Task: estimate the r²SCAN result for O-site F (F_O) (3-fold site) in ordered Zr0.75Ti0.25O2 [Fmm2] (1/16 substitution).
Answer: unit-cell parameter a 7.512 Å, unit cell dimension b 6.879 Å, unit cell dimension c 10.52 Å, average distance from the dopant site to its 3 nearest neighbors 2.274 Å and lattice volume change on a per-atom basis 1.418 %

Q: What does PBEsol give for Ti5CoIn2N2 [I4/mmm] (remark: not the ground state)?
A: The unit-cell parameter a is 5.858 Å and the unit cell dimension c is 7.997 Å.

Q: What does PBE give for Cu-site Zn (Zn_Cu) in 3R-CuLaO2 (Zn doping level: 12.5%)?
A: The unit-cell parameter a is 3.870 Å, the unit cell dimension c is 17.10 Å, the average distance from the dopant site to its 2 nearest neighbors is 1.874 Å and the lattice volume change on a per-atom basis is 0.595 %.

Q: What does PBE give for CoNiSi3Ti [R3m] (biaxially strained by -1% in the ordered crystal's own (0001) plane)?
A: The unit-cell parameter a is 3.802 Å and the unit cell dimension c is 19.71 Å.

Task: estimate the PBEsol result for P substituting for O (site 2 of 3) in Cs3AlO3 [P21/c] (1 in 12).
Answer: unit-cell parameter a 8.143 Å, unit cell dimension b 13.04 Å, unit cell dimension c 7.135 Å, average distance from the dopant site to its 2 nearest neighbors 2.480 Å and lattice volume change on a per-atom basis 6.363 %

Q: What does PBEsol give for elemental silicon-II?
A: The unit-cell parameter a is 4.770 Å and the unit cell dimension c is 2.643 Å.

Task: estimate the rVV10 result for orthorhombic germanium(II) sulfide [Pnma].
Answer: unit-cell parameter a 10.78 Å, unit cell dimension b 3.723 Å, unit cell dimension c 4.422 Å, density 3.918 g/cc, mean nearest-neighbour distance 2.485 Å and mean interlayer distance 5.391 Å
In the lab, it shows a = 10.44, b = 3.65, c = 4.3 Å (diffraction, on the paper's own axes) and a density of 4.24 g/cm³ (single crystal, 298 K).

Q: What does PBEsol give for C2Ga13 [R-3m]?
A: The unit-cell parameter a is 7.603 Å and the unit cell dimension c is 17.86 Å.

Task: estimate the PBEsol result for Ni3Sb4Zr3 [I-43d].
Answer: unit-cell parameter a 9.018 Å
When it is measured, a = 9.066 Å (Guinier powder X-ray diffraction).

Q: What does PBE give for a slab cut parallel to the (001) plane of zirconium disilicide (~9 Å thick)?
A: The unit-cell parameter a is 3.704 Å, the unit cell dimension b is 14.78 Å, the mean nearest-neighbour distance is 2.540 Å and the z_max − z_min of the atomic positions is 7.608 Å.

Q: What does PBE give for Sn substituting for Zr in ZrTi2N3 [P-3m1] (1 in 4)?
A: The unit-cell parameter a is 3.105 Å, the unit cell dimension c is 7.610 Å, the average distance from the dopant site to its 6 nearest neighbors is 2.256 Å and the lattice volume change on a per-atom basis is 1.352 %.

Task: estimate the PBEsol result for P-site Sb (Sb_P) in ordered GaAs0.75P0.25 [P-43m] (1/4 substitution).
Answer: unit-cell parameter a 5.645 Å, average distance from the dopant site to its 4 nearest neighbors 2.598 Å and lattice volume change on a per-atom basis 2.208 %